Computed values

compound, space group, system, theory, remark, result, experimental value
SnPtS4, C2/m, +1% biaxial strain in the (100) plane, PBE0@PBE, -, calculated bandgap 1.69 eV, -
GaScNAs, "P3m1, No. 156", -, r2SCAN, doubtful: it includes the strain energy of another functional's geometry, formation energy -1.04 eV per atom, -
MgFeTi4O8, "F-43m, No. 216", -, MACE-MPA-0 (machine-learned potential), without LO-TO splitting, highest phonon wavenumber at q = 0 (without LO–TO splitting) 596 cm-1, -
Si2CGe, P3m1, -, PET-OMat-S (machine-learned potential), -, cell volume per atom 15.3 Å3/atom, -
beta-NaS, P63/mmc, -, PBEsol, -, calculated Eg^dir 1.122 eV, -
Zr6HfGeO16, "C2, No. 5", -, MACE-MPA-0 (machine-learned potential), -, VRH shear modulus G 36.95 GPa; VRH Young's modulus 103.6 GPa; isotropic Poisson ratio (VRH) 0.402; polycrystalline longitudinal sound velocity 5.979 km s⁻¹; S-wave velocity of the polycrystalline material 2.423 km s⁻¹; Debye temperature derived from elastic moduli 360.9 K, -
L12 Ni3Si, -, -, PBE, -, cell volume per atom 10.8 Å3/atom, -
VN, "P63mc, No. 186", -, PBEsol, -, cell volume per atom 10.5 Å3/atom, VN (Fm-3m): volume 8.77 Å³/atom (diffraction)